Simulation summary

* RaSrSTe (R3m, rhombohedral), +3% uniaxial deformation along [0001], cell otherwise fixed: GGA-PBEsol static dielectric constant 14.1
* NaLiMgTe2 (I-4m2): GGA-PBEsol mean electronic relative permittivity 5.775, long-wavelength refractive index (mean over directions) 2.403
* Ge2SnS2Se4 (P3m1, trigonal): rVV10 (remark: doubtful: differences from other cells or methods may come from unequal k-meshes, smearings or other settings) lowest optical phonon at the zone centre (negative if imaginary) 19.85 cm⁻¹
* La3BiO3 (C2/m, monoclinic): HSE electron effective mass 0.72 m_e
* AgInSnTe4 (I-4, tetragonal): HSE formation energy -0.32 eV/atom
* τ-manganese aluminum, under uniaxial strain of +0.5% in the [100] direction: r2SCAN+SOC density of states within about 0.2 eV of the Fermi level 0.516 states/eV per atom, largest spin moment on one atom 2.836 μB, largest orbital moment on one atom, in size 0.013 μB [expt.: unstrained MnAl (τ, P4/mmm): ordered moment 1.94 μB (for Mn)]
* GeSb4Se7 (P-3m1): LDA bulk modulus 51 GPa
* Ta6AlSi (Pm-3, cubic): GGA-PBEsol density of states within about 0.2 eV of the Fermi level 1.231 states/eV per atom
* wurtzite beryllium oxide (P6_3mc, hexagonal), under uniaxial strain of -1% in the [11-20] direction: WC computed smallest direct gap 7.558 eV [expt.: unstrained BeO (wurtzite, P63mc): band gap 10.6 eV]
* Al2Se2ClBr (Cm, monoclinic): r2SCAN+D3(BJ) electron effective mass 0.43 m_e
* TlKF2 (R-3m): r²SCAN (remark: without LO-TO splitting) highest zone-center phonon 260 cm-1
* yttrium(III) selenide (R-3c, rhombohedral): GGA-PBEsol volume 28.0 Å³/atom